r²SCAN gives the (100) surface of ScNbB2 in Pmn21 (9.5 Å film) an E_vac − E_F of 3.48 eV.

HSE gives a film, in (001) orientation, of InCl (indium monochloride) (~9 Å thick) an IP of 5.39 eV.

HSE06@PBE predicts that a 2D sheet of orthorhombic InBr (indium monobromide) in Cmcm (number of layers: 3) has a computed minimum direct band gap of 2.072 eV. In experiments on bulk InBr (Cmcm), the smallest direct gap is 2.33 eV (2 K, polarised reflection).

PW91 gives hexagonal ordered Cd0.5Zn0.5S in P63mc a computed minimum direct band gap of 1.256 eV.

GGA-PBEsol gives tetragonal CuGaSe2 (CGSe) in P4/mmm a computed bandgap energy of 0.00 eV. In the lab, CuGaSe2 (chalcopyrite, I-42d) shows a band gap of 1.67 eV.

revPBE+D3(BJ) gives Li2Ag2SO in Immm (remark: doubtful: it includes the strain energy of another functional's geometry) an alloy formation enthalpy from the I4/mmm parent compounds LiAgO and LiAgS of 3.357 meV/atom.

r²SCAN predicts that O-site N in rosiaite-type calcium metaantimonate (4.17% N doping) has a total magnetization of the cell of 1 μ_B and a largest atomic spin magnetic moment of 0.706 μ_B.

PBE+D3(BJ) gives a 2D sheet of monoclinic ordered GaTe0.5Se0.5 in Cm (1 layer thick) (remark: doubtful) an E_vac − E_CBM of 3.81 eV.

LDA gives monoclinic CrPS4 (chromium phosphorus tetrasulfide) in C2/m (remark: doubtful: it includes the strain energy of another functional's geometry) a formation energy per atom of -0.56 eV per atom.

GGA-PBE gives hexagonal ferrous telluride in P63/mmc an average volume per atom of 18.6 Å³/atom. In the lab, it shows a volume of 17.67 Å³/atom (diffraction).

GGA-PBEsol predicts that a film, in (100) orientation, of Ni3Fe2 (~7 Å thick ({211} of the parent cubic lattice), outermost Fe replaced by Pd) has an average nearest-neighbour interatomic distance of 2.424 Å, a separation of the outermost nuclei along the surface normal of 6.554 Å and a first-neighbor distance from a substitutional site to the film's host atoms of 2.539 Å.

GGA-PBE predicts that a rhombohedral ordered AlP0.5As0.5(11-20) slab in R3m (7.9 Å thick layer) has an E_vac − E_CBM of 4.27 eV.

SevenNet-0 (machine-learned potential) predicts that hexagonal Nb2CO in P-6m2 has a lowest q = 0 optical phonon frequency ν_opt (minus sign if imaginary) of 94.75 cm-1.

GGA-PBE predicts that Li4GeS3O in Cmc21 has a static dielectric constant of 11.1.

HSE06@PBE predicts that a sheet of ZrSnSSe3 in Cm (2 layers) has a computed minimum direct band gap of 1.813 eV.

PET-MAD-S 1.6 (machine-learned potential) gives trigonal Zn2HgSeTe2 in P3m1 an elastic stiffness coefficient c44 of 18.20 GPa, a Poisson's ratio (Voigt–Reuss–Hill average) of 0.311, a longitudinal wave speed c_L in a polycrystal of 3.380 km s⁻¹, a polycrystalline shear wave velocity of 1.770 km s⁻¹ and an elastic Debye temperature θ_D of 192.3 K.

GGA-PBE predicts that a neutral Ru vacancy in YRu3B2 in P6/mmm (36-atom cell) has a N(E) within ~0.4 eV of E_F of 0.639 states/eV per atom.

PBE+D3(BJ) gives a 2D sheet of trigonal HfSeTe in P3m1 (number of layers: 2) an average nearest-neighbour interatomic distance of 2.735 Å, a separation of the outermost nuclei along the surface normal of 9.768 Å and a mean interlayer spacing ⟨d⟩ of 6.395 Å.

SevenNet-0+D3(BJ) (machine-learned potential) predicts that a trigonal AlGa2Sb3(11-20) slab in P3m1 (4.3 Å thick layer) has a surface formation energy of 0.52 J/m².

GGA-PBEsol predicts that the (11-20) surface of RuNiGe4 in R-3m (6.1 Å film) has an E_vac − E_F of 4.60 eV.

LDA gives a neutral missing Si atom (site 2 of 2) in tetragonal ordered Ge0.5Si2.5N4 in I-4 (56-site supercell) a total magnetization of the cell of 4 μ_B and a largest atomic spin magnetic moment of 0.338 μ_B.

PBE+D3(BJ) predicts that a neutral W self-interstitial in hexagonal WNbS4 in P-6m2 (24-site supercell) has a maximum host-atom displacement of 2.993 Å.

GGA-PBEsol predicts that Pt6LiPd3 in Pm has an average volume per atom of 14.5 Å³/atom.

GGA-PBEsol predicts that a neutral Ag-on-Pb antisite in Ag5Pb2O6 in P-31m (26-atom cell) has a N(E) within ~0.4 eV of E_F of 0.200 states/eV per atom.